Calculated properties

Within r2SCAN meta-GGA, the rock-salt hafnium(III) nitride (001) surface (Fm-3m, No. 225) (6.8 Å thin film) is found to have an E_surf of 1.61 J m⁻².
Within DFT (PBEsol), NiRuCuAl (F-43m, No. 216) is found to have a density of states within about 0.4 eV of the Fermi energy of 1.071 states/eV per atom, a spin polarization P close to the Fermi level of -30.85 % and a largest single-site spin moment (m_max) of 0.446 Bohr magnetons.
Within PBE+D3(BJ), a neutral Mo vacancy in WMoSe4 (P-6m2) (under -1.2% of biaxial strain in the (0001) plane, 24-atom cell) is found to have a computed maximum gap around the Fermi energy of 0.277 eV and a computed HOMO-LUMO gap of 0.000 eV. Experimentally, Mo0.5W0.5Se2 (monolayer, P63/mmc) has an optical gap of 1.57 eV (monolayer, 300 K, photoluminescence).
Within DFT (PBEsol), GaScP2 (P-4m2, No. 115) is found to have a cell volume per atom of 22.7 Å^3/atom.
Within DFT (PBEsol), the (110) surface of β-Mg2P2O7 (C2/m) (5.0 Å film) is found to have an ionisation energy of 7.32 eV.
Within PET-OMAD-S+D3(BJ) (machine-learned potential), Hf2ZrS4TeSe (Cm, No. 8) is found to have a formation energy of -1.49 eV per atom.
the hcp technetium (0001) surface (P6_3/mmc, No. 194) (4.4 Å thin film) was studied in DFT (PBE), where its computed energy gap equals 0.00 eV. Experiment gives bulk Tc (P63/mmc) a band gap of 0 eV (a metal, no gap).
Within mBJ, ScAlIn2O6 (R3, No. 146) (remark: doubtful) is found to have a hole eff. mass (directional harmonic avg.) of 3.304 m_e.
the delta′-dititanium nitride (001) surface (I4_1/amd, No. 141) (8.8 Å thin film) was studied in DFT (PBEsol), where its workfunction equals 3.62 eV.
MnCoNi6 (P4/mmm, No. 123) was studied in PET-OMat-S (machine-learned potential), where its compression modulus equals 181 GPa.
the SnSiO4 (100) surface (P2_1, No. 4) (9.3 Å thin film) was studied in HSE06@PBE, where its electron affinity χ equals 5.24 eV.
Within DFT (PBEsol), the AuCuSn8 (100) surface (C222, No. 21) (9.7 Å thin film) is found to have a density of states within about 0.2 eV of the Fermi energy of 0.492 states/eV per atom.